Simulation summary

Task: estimate the GGA-PBEsol result for EuAgTeF (space group P4/nmm).
Answer: lattice constant a 4.216 Å, lattice constant c 9.463 Å, density 8.024 g/cm³ and mean distance to the nearest neighbour 2.683 Å

Task: estimate the r²SCAN result for MgCdZn5O7 (space group R3m) (at 7.5 GPa).
Answer: lattice constant a 3.204 Å, lattice constant c 55.95 Å, density 5.764 g/cm³, mean distance to the nearest neighbour 1.949 Å, shortest distance from Cd to its first shell of neighbours 2.131 Å and longest distance from Cd to its first shell of neighbours 2.167 Å

Q: What does r²SCAN give for orthorhombic CoPtNi3Al3 (space group Amm2) ((010) biaxial strain, ε = +1%)?
A: The lattice constant a is 2.812 Å, the lattice constant b is 8.172 Å, the lattice constant c is 8.441 Å, the density is 8.748 g/cm³, the mean distance to the nearest neighbour is 2.466 Å and the shortest distance from Al to its first shell of neighbours is 2.428 Å.

Task: estimate the GGA-PBEsol result for orthorhombic ReRu4Co3 (space group Cmm2) (P = 1.5 GPa).
Answer: lattice constant a 5.238 Å, lattice constant b 8.221 Å, lattice constant c 4.556 Å, density 12.99 g/cm³, mean distance to the nearest neighbour 2.535 Å and mean distance from the Re site to its 12 nearest neighbours 2.599 Å

Task: estimate the HSE result for monoclinic Cu2B2S2TeSe (space group C2).
Answer: lattice constant a 10.78 Å, lattice constant b 5.129 Å, lattice constant c 5.479 Å, density 5.250 g/cm³, mean distance to the nearest neighbour 2.107 Å and β of the conventional cell 118.9 °

Q: What does GGA-PBEsol give for cubic Te (space group Pm-3m) (P = 3 GPa)?
A: The lattice constant a is 3.102 Å, the density is 7.096 g/cm³, the mean distance to the nearest neighbour is 3.102 Å, the shortest distance from Te to its first shell of neighbours is 3.102 Å, the longest distance from Te to its first shell of neighbours is 3.102 Å and the change in volume is -4.466 %.
When Te (A8, P3121) at ambient pressure is measured, the density is 6.23 g/cm³ (X-ray).

Q: What does r²SCAN give for ZrAl3-type Pd3In (space group I4/mmm)?
A: The lattice constant a is 4.089 Å, the lattice constant c is 15.36 Å, the density is 11.23 g/cm³, the mean distance to the nearest neighbour is 2.799 Å, the shortest distance from In to its first shell of neighbours is 2.805 Å and the longest distance from In to its first shell of neighbours is 2.891 Å.

Task: estimate the HSE result for orthorhombic BeSe2 (space group Pnnm) (P = 2 GPa).
Answer: lattice constant a 4.833 Å, lattice constant b 5.839 Å, lattice constant c 3.626 Å, density 5.419 g/cm³, mean distance to the nearest neighbour 2.371 Å and shortest distance from Se to its first shell of neighbours 2.351 Å

Q: What does r²SCAN give for TaCo3 (space group R-3m)?
A: The lattice constant a is 5.110 Å, the lattice constant c is 18.59 Å, the density is 12.72 g/cm³ and the mean distance to the nearest neighbour is 2.467 Å.
In the lab, it shows a = 5.186, c = 18.87 Å (diffraction). In the lab, TaCo3 (α, Cu3Au type, Pm-3m) shows a density of 12.25 g/cm³ (X-ray density, metastable phase, X-ray diffraction).

Task: estimate the r²SCAN result for tetragonal WPt4Cu3 (space group I4/mmm).
Answer: lattice constant a 3.911 Å, lattice constant c 14.66 Å, density 17.11 g/cm³ and mean distance to the nearest neighbour 2.663 Å

Q: What does GGA-PBEsol give for LaMnNP (space group P4/nmm) (spins alternating (001) planes)?
A: The lattice constant a is 3.767 Å, the lattice constant c is 8.175 Å, the density is 6.837 g/cm³ and the mean distance to the nearest neighbour is 2.049 Å.

Q: What does GGA-PBEsol give for triclinic KPH (space group P1) (+3% uniaxial strain parallel to [100])?
A: The lattice constant a is 5.032 Å, the lattice constant b is 5.816 Å, the lattice constant c is 5.926 Å, the density is 1.607 g/cm³, the mean distance to the nearest neighbour is 1.858 Å and the shortest distance from K to its first shell of neighbours is 2.620 Å.

Task: estimate the r²SCAN result for orthorhombic MgRuIn (space group Amm2) ((001) biaxial strain, ε = -2.4%).
Answer: lattice constant a 4.309 Å, lattice constant b 3.279 Å, lattice constant c 14.02 Å, density 8.052 g/cm³, mean distance to the nearest neighbour 2.746 Å and shortest distance from In to its first shell of neighbours 2.725 Å

Task: estimate the r²SCAN result for rhombohedral ScCuOS (space group R-3m).
Answer: lattice constant a 3.633 Å, lattice constant c 28.69 Å, density 4.758 g/cm³ and mean distance to the nearest neighbour 2.207 Å

Q: What does r²SCAN give for tetragonal PtPdSb4 (space group P4/mmm)?
A: The lattice constant a is 4.654 Å, the lattice constant c is 6.620 Å, the density is 9.134 g/cm³ and the mean distance to the nearest neighbour is 2.850 Å.

Task: estimate the HSE result for tetragonal NaAlSe2 (space group I-42d) (-1.6% uniaxial strain parallel to [110]).
Answer: lattice constant a 6.544 Å, lattice constant c 9.871 Å, density 3.268 g/cm³, mean distance to the nearest neighbour 2.514 Å, shortest distance from Na to its first shell of neighbours 2.890 Å and longest distance from Na to its first shell of neighbours 2.898 Å

Task: estimate the r²SCAN result for rhombohedral TiBi2FeO6 (space group R-3) ((0001) biaxial strain, ε = -1.5%).
Answer: lattice constant a 5.648 Å, lattice constant c 13.25 Å, density 8.409 g/cm³, mean distance to the nearest neighbour 2.056 Å, shortest distance from Fe to its first shell of neighbours 2.099 Å and longest distance from Fe to its first shell of neighbours 2.100 Å

Q: What does r²SCAN give for tetragonal HfTiMn2Cu8Ga4 (space group I4/mmm)?
A: The lattice constant a is 6.000 Å, the lattice constant c is 12.00 Å, the density is 8.637 g/cm³ and the mean distance to the nearest neighbour is 2.572 Å.

Task: estimate the r²SCAN result for tetragonal NbMoW2Ru4Co8 (space group I4mm) (P = 5 GPa).
Answer: lattice constant a 5.184 Å, lattice constant c 14.50 Å, density 12.21 g/cm³, mean distance to the nearest neighbour 2.524 Å, shortest distance from Nb to its first shell of neighbours 2.536 Å and longest distance from Nb to its first shell of neighbours 2.674 Å

Q: What does r²SCAN give for rhombohedral SrMgPt4Sn2 (space group R-3m) (+1% uniaxial strain parallel to [0001])?
A: The lattice constant a is 4.499 Å, the lattice constant c is 27.84 Å, the density is 11.53 g/cm³, the mean distance to the nearest neighbour is 2.721 Å, the shortest distance from Sr to its first shell of neighbours is 3.321 Å and the longest distance from Sr to its first shell of neighbours is 3.845 Å.

Q: What does HSE give for tetragonal Zn4O3S (space group I-42m)?
A: The lattice constant a is 4.815 Å, the lattice constant c is 9.435 Å, the density is 5.186 g/cm³, the mean distance to the nearest neighbour is 2.036 Å, the shortest distance from O to its first shell of neighbours is 1.994 Å and the longest distance from O to its first shell of neighbours is 2.020 Å.

Q: What does r²SCAN give for tetragonal Ta5Nb4 (space group I4/mmm) (-1.5% uniaxial strain parallel to [001])?
A: The lattice constant a is 9.968 Å, the lattice constant c is 3.255 Å, the density is 13.11 g/cm³, the mean distance to the nearest neighbour is 2.845 Å, the shortest distance from Nb to its first shell of neighbours is 2.828 Å and the longest distance from Nb to its first shell of neighbours is 2.873 Å.

Q: What does r²SCAN give for monoclinic Ru4CoIr7 (space group C2) (-2.4% uniaxial strain parallel to [010])?
A: The lattice constant a is 8.916 Å, the lattice constant b is 7.863 Å, the lattice constant c is 4.681 Å, the density is 18.57 g/cm³, the mean distance to the nearest neighbour is 2.602 Å and the shortest distance from Ru to its first shell of neighbours is 2.594 Å.

Q: What does r2SCAN+rVV10 give for trigonal MnPdPtO6 (space group P-31c) (nonmagnetic calculation)?
A: The lattice constant a is 5.225 Å, the lattice constant c is 8.313 Å, the density is 7.645 g/cm³ and the mean distance to the nearest neighbour is 1.929 Å.